Calculations on Sb2Se3 (Pnma) (+1.5% biaxial strain in the (100) plane, other dimensions held) with PBE+D3(BJ) yield a calculated minimum direct energy gap of 0.835 eV. In the lab, unstrained Sb2Se3 (Pnma) shows a smallest direct gap of 1.22 eV.

Calculations on L12 Fe3Ga (Pm-3m) (+1.5% biaxial strain in the (001) plane) with r2SCAN yield a DOS within ~0.2 eV of E_F of 0.403 states/eV per atom, an average electron speed at the Fermi level of 3.659 10⁵ m/s, a spin polarization near E_F of -38.10 %, a highest spin moment of any atom of 2.615 Bohr magnetons, an elastic strain energy of 1.134 meV atom⁻¹ and a mean in-plane stress (negative in compression) of 0.943 GPa. As measured, unstrained Fe3Ga (Fm-3m) has an ordered moment of 2.18 μB (for Fe, 298 K, site D).

Calculations on TiZrGe2Si2 (F222, #22) with rev-vdW-DF2 yield a V/N of 16.3 Å³ per atom.

With SevenNet-l3i5 (machine-learned potential), we obtain for RuCoSi4 (R-3m) a lowest optical-branch frequency at the BZ center (negative for an imaginary mode) of 78.78 cm⁻¹.

With PBE+D4, we obtain for CuCa2O2Cl2 (I4/mmm, #139) (-1.2% equibiaxial strain in (001)) a DOS within ~0.2 eV of E_F of 0.113 states/eV per atom.

With r2SCAN, we obtain for NiPd (R-3m) a DOS within ~0.2 eV of E_F of 0.609 states/eV per atom, an average electron speed at the Fermi level of 4.831 10⁵ m/s, a spin polarization near E_F of -51.90 % and a highest spin moment of any atom of 0.960 Bohr magnetons.

Calculations on ordered CoGe0.4Si0.6 (P4/mmm, #123) (+2.25% equibiaxial strain in (001)) with PBEsol yield a net spin moment of 0.20 μB per atom.

With MACE-MPA-0 (machine-learned potential), we obtain for NiTi7Si8 (Cm, #8) (+0.8% equibiaxial strain in (100)) an elastic strain energy of 1.306 meV atom⁻¹ and a mean in-plane stress (negative in compression) of 1.801 GPa.

With PBEsol, we obtain for K2Sb2Al2O7 (P-3m1, #164) (sheared by +2.4% between the [1-100] and [0001] axes) an average ε_∞ of 3.208 and a directionally averaged long-wavelength refractive index of 1.791.

With HSE06@PBE, we obtain for Br2Cl3F3 (Cm, #8) (+2.25% equibiaxial strain in (001)) a calculated E_gap of 3.07 eV.

With PET-OMat-S (machine-learned potential), we obtain for ordered MgS0.5Se0.5 (R-3m, #166) (-1.2% equibiaxial strain in (11-20)) (remark: without LO-TO splitting) a highest Γ-point phonon frequency of 341 cm⁻¹.

With PBE, we obtain for ZnCdMgTe3 (P3m1, #156) a density ρ of 4.851 g/cm3, a nearest-neighbor distance averaged over all atoms of 2.759 Å, a lattice parameter a of 4.544 Å, a cell length c of 11.20 Å and a mean distance between the tellurium site and the 4 closest atoms of 2.790 Å.

With rev-vdW-DF2, we obtain for SnGeSeTe (Pmn2_1, #31) (-3% equibiaxial strain in (010)) a lattice parameter a of 4.076 Å, a b-axis lattice constant of 12.01 Å, a cell length c of 4.337 Å, a density ρ of 6.224 g/cm3, a nearest-neighbor distance averaged over all atoms of 2.768 Å and a shortest bond length from Sn to its first coordination sphere of 2.761 Å.

With PBE, we obtain for AgRbF3 (Pm-3m, #221) (optimized from Pm-3m input geometry) a V/N of 17.6 Å³ per atom. In experiments on AgRbF3 (I4/mcm), the volume is 16.94 Å³/atom (diffraction).

Calculations on ZnGeO2 (P4/nmm, #129) with rVV10 (remark: doubtful) yield a hole conductivity effective mass (directional harmonic mean) of 0.931 m₀.

Calculations on In3P2As (P3m1, #156) (-1.5% equibiaxial strain in (0001)) with LDA yield a V/N of 25.0 Å³ per atom.